Computed values

compound  space group  system  method  remark  result  lab value
As3N5  C2/c  -  PET-MAD-S 1.6 (machine-learned potential)  -  cell volume per atom 15.3 Å³/atom  -
RuIrO3  Pm-3m  -  BEEF-vdW  doubtful  minimum optical phonon frequency ω_min at the Γ point (imaginary modes negative) -195.1 1/cm; R at 589 nm 66.75 %; refractive index at 589 nm 0.973; imaginary refractive index (589 nm) 2.795; refractive index at 193 nm 1.491; imaginary refractive index (193 nm) 1.623  -
PbZn2Au  P4/mmm  -  TASK  -  average DOS within approximately ±0.2 eV of the Fermi level 0.315 states/eV per atom; average Fermi velocity 11.66 10⁵ m/s  -
Ag2BaGeSi  I4mm  -  r2SCAN  -  enthalpy of formation -0.32 eV per atom  -
Pb4CdSe5  I4/mmm  -  r2SCAN  -  hole eff. mass (directional harmonic avg.) 0.243 m0; Voigt–Reuss–Hill shear modulus 24.94 GPa; modulus of elasticity (Hill average) 63.57 GPa; elastic stiffness coefficient c11 82.06 GPa; elastic stiffness coefficient c12 45.46 GPa  -
hexagonal Laves phase Co3Mn2Ge  P6_3/mmc  -  r2SCAN+rVV10  -  total magnetic moment per atom 2.15 μB per atom  -
hematophanite (Fe3Pb4O8Cl)  -  -  WC  -  spin polarization near E_F -43.05 %; maximum local spin moment 3.810 μB  ordered moment = 3.94 μB (for Fe, 10 K, neutron powder diffraction)
BiYSr2O2Te3  Cm  -2.4% (001) biaxial strain  r2SCAN  -  hole eff. mass (directional harmonic avg.) 0.528 m0; strain-induced change in total energy 8.937 meV per atom; mean in-plane stress (negative in compression) -2.155 GPa  -
stannite Cu2ZnGeSe4  I-42m  +0.75% biaxial strain in the (110) plane  PBE0-1/3  -  cell volume per atom 22.2 Å³/atom  unstrained Cu2ZnGeSe4 (I-42m): volume = 21.73 Å³/atom (diffraction)
MoCrAs2  Pmc2_1  under 8 GPa pressure  r2SCAN  -  calculated band-gap energy 0.00 eV  -
Co2B  I4/mcm  +1.2% biaxial strain in the (001) plane  PET-OMat-S (machine-learned potential)  -  cell volume per atom 8.8 Å³/atom  unstrained Co2B (I4/mcm): volume = 8.85 Å³/atom (diffraction)
SnNi4  R-3m  -  TM  doubtful: it includes the strain energy of another functional's geometry  enthalpy of formation 0.32 eV per atom  -
GaScY2N4  Fmmm  -  MACE-MPA-0 (machine-learned potential)  -  Voigt–Reuss–Hill shear modulus 89.34 GPa; modulus of elasticity (Hill average) 228.5 GPa; largest normal-mode wavenumber at the simulation cell's Brillouin-zone center 620.3 1/cm; energy relative to the ordered Pmm2 structure 3.096 meV per atom; Poisson's ratio (Hill) 0.279; longitudinal wave speed c_L in a polycrystal 7.173 km/s  -
InScY2Na4S8  C2/m  +1% (100) biaxial strain  PET-OMat-S+D3(BJ) (machine-learned potential)  -  strain-induced change in total energy 1.510 meV per atom; mean in-plane stress (negative in compression) 1.123 GPa  -
Cu2Pd4YSi  R-3m  +1.5% (0001) biaxial strain  PBEsol  -  calculated band-gap energy 0.00 eV  -
Fe7Nb6  R-3m  -  r2SCAN  -  average DOS within approximately ±0.4 eV of the Fermi level 0.923 states/eV per atom; spin polarization near E_F 5.73 %; maximum local spin moment 2.398 μB  -
C6H16I2N2Pd  C2/c  -  PBEsol+DMFT  -  max. long-lived d moment (PM state) 0.023 μB; largest instantaneous d-shell magnetic moment 0.801 μB  -
potassium fluoroselenite  P2_1/m  -  PBEsol0  -  calculated E_g (direct) 5.564 eV  -
AlGa5P3As3  P3m1  -  r2SCAN  -  cell parameter a 3.934 Å; cell parameter along the c axis 19.27 Å; ρ_calc 4.457 g/cm3; mean nearest-neighbour distance 2.394 Å  -
CoSc2As  Amm2  -2.4% (010) biaxial strain  WC  -  average DOS within approximately ±0.2 eV of the Fermi level 0.809 states/eV per atom; average Fermi velocity 2.288 10⁵ m/s  -
C14H6Mn2O6  P-1  -  DD-r2SCANH  -  calculated E_g (direct) 5.709 eV  -
ZnHg2MgTe4  P-4m2  -  PBEsol  -  cell volume per atom 32.4 Å³/atom  -
Cu2PuSi2  I4/mmm  -  LDA  -  enthalpy of formation -0.49 eV per atom  -
GaY3Mg2  P-3m1  -  HSE06  -  cell volume per atom 25.6 Å³/atom  -
Pt3PdLa4Si4  P1  Cm ordered phase  r2SCAN  -  cell parameter a 6.047 Å; lattice constant b 6.050 Å; cell parameter along the c axis 7.903 Å; ρ_calc 8.451 g/cm3; mean nearest-neighbour distance 2.696 Å  -
Al8P2As4BiSb  I-42m  on the lattice of Ga8P2As4BiSb  HSE06  -  calculated band-gap energy 1.42 eV  -
AlScLa2O6  C2/m  -  GW (G0W0 from HSE06)  -  calculated band-gap energy 5.87 eV  -
TiMgN2  P3m1  -  PET-OMat-S (machine-learned potential)  -  elastic stiffness coefficient c11 -80.05 GPa; elastic stiffness coefficient c12 533.4 GPa; elastic stiffness coefficient c13 66.90 GPa; elastic stiffness coefficient c33 394.8 GPa; elastic stiffness coefficient c44 6.22 GPa  -
TaNi2ScO6  R3  -  HSE06  -  cell parameter a 5.151 Å; cell parameter along the c axis 14.13 Å; ρ_calc 6.742 g/cm3; mean nearest-neighbour distance 1.994 Å  -
zirconium diselenide  P6_3mc  -  LDA  -  cell volume per atom 24.0 Å³/atom  -
GaInB4As6  Cm  under uniaxial strain of -3% in the [001] direction, other dimensions fixed  PBEsol  -  strain-induced change in total energy 10.89 meV per atom; uniaxial stress (tension positive) -6.917 GPa  -
CoMn2S2O4  Cm  +0.8% uniaxial strain parallel to [010]  rVV10  doubtful  spin polarization near E_F 87.33 %  -